First-principles data

Formula; Space group; Case; Theory; Remark; Calculated smallest direct gap [eV]; measured
OsSi4As4; P1; on the lattice of OsSi4P4; hybrid DFT (HSE06); -; 2.527; -
GaAl2PAs2; P3m1; (0001) plane strained biaxially by +2.4%, remaining dimensions unchanged; DFT-PBEsol; -; 1.003; -
Sc3In3Al2N8; P2/m; uniaxial strain ε = -1% along [010]; CAM-B3LYP; -; 6.359; -
Mg2HfO4; Fd-3m; at a pressure of 8 GPa; DD-PBE0; -; 7.617; -
Cs2SrMgI2Br4; I4/mmm; -; DD-r2SCANH; -; 6.393; -
Cs2PbCl2I2; I4/mmm; -; hybrid DFT (HSE06); -; 3.151; optical gap = 3.01 eV (diffuse reflectance)
BeZn4Se2Te3; Cm; at a pressure of 3 GPa; hybrid DFT (HSE06); -; 2.292; -
SrInO6I; P312; at the lattice parameters of RaInO6I; B3LYP; -; 3.831; -
Cu2S (copper(I) sulfide); Pn-3m; -; DFT (r2SCAN); -; 1.657; Cu2S (γ (chalcocite), P21/c): smallest direct gap = 1.7 eV (film, 300 K, transmission and reflection)
Al4SiC4; P63mc; biaxially strained by +0.75% in the (0001) plane; DD-PBE0; -; 2.649; unstrained Al4SiC4 (hexagonal wurtzite-type Al4SiC4, P63mc): smallest direct gap = 3.2 eV (phase modulated spectroscopic ellipsometry)
ordered In0.5Al0.5Sb; P3m1; biaxially strained by -0.75% in the (0001) plane; DFT (r2SCAN); -; 0.855; -
half-Heusler ZrRuTe; -; uniaxial strain ε = +0.8% along [111]; N12; -; 1.224; -
B3PAsSb; Cm; uniaxial strain ε = +1.6% along [100]; hybrid DFT (HSE06); -; 1.625; -
stannite Cu2ZnGeS4; I-42m; -; GLLB-SC; -; 1.588; band gap = 2.25 eV (stannite, 300 K, direct)
Li2TlGaTe4; I-4; -1% uniaxial strain along [001]; r2SCAN0; -; 2.529; -
Al4CN2O; I-42m; at 9 GPa; DFT-PBEsol; -; 2.394; -
InAl3AsSb3; R3m; at the lattice parameters of GaAl3AsSb3; GW (G0W0@r2SCAN); -; 0.677; -
KInSTe; Cc; -; hybrid DFT (HSE06); -; 2.510; -
Zn6S3Se2Te; P31m; -; hybrid DFT (HSE06); -; 2.249; -
2H-gallium phosphide; -; biaxially strained by -0.75% in the (11-20) plane; GW (G0W0@HSE06); -; 2.477; GaP (P63mc): band gap = 2.19 eV (nanostructure, film, 10 K, photoluminescence excitation)
ZrSe3 (zirconium triselenide); P21/m; biaxially strained by +1.5% in the (001) plane; HSE03+SOC; -; 1.260; -
Li2Na2HfTe4; C222; -; HISS; -; 3.818; -
Zr2SSe2Te; Pm; uniaxial strain ε = +2.4% along [001]; r2SCAN+rVV10; doubtful: the gap is so narrow that the bands may be crossed or inverted; 0.267; -
TiO2 (titanium dioxide); C2/m; -; hybrid DFT (HSE06); -; 4.311; TiO2 (anatase, I41/amd): smallest direct gap = 3.98 eV (experiment quoted from earlier work)